First-principles data

r2SCAN meta-GGA gives CoTi2NbS6 (R-3) a bulk modulus of 68 GPa.
r2SCAN meta-GGA gives triclinic Al3Ga3Os4Ru5Si9 (P-1, No. 2) a bulk modulus of 207 GPa.
r2SCAN meta-GGA gives orthorhombic AlCoB4 (Cmmm, No. 65) a bulk modulus of 214 GPa.
r2SCAN+rVV10 predicts that Cs5SnBi2P (Pnma) has a bulk modulus of 14 GPa.
r2SCAN+U gives orthorhombic diiron trioxide (Fe2O3) (Pna2_1, No. 33) a bulk modulus of 185 GPa. In the lab, Fe2O3 (epsilon, orthorhombic, Pna21) shows a bulk modulus of 173 GPa (nanostructure, synchrotron powder XRD in diamond anvil cell).
r2SCAN+U gives rhombohedral RhFe3O6 (R3, No. 146) a bulk modulus of 222 GPa.
r2SCAN+rVV10 gives trigonal Ca5Na2Si4S8 (P-3m1, No. 164) a bulk modulus of 58 GPa.
r2SCAN meta-GGA gives Tb12P3Se10 (R3) a bulk modulus of 76 GPa.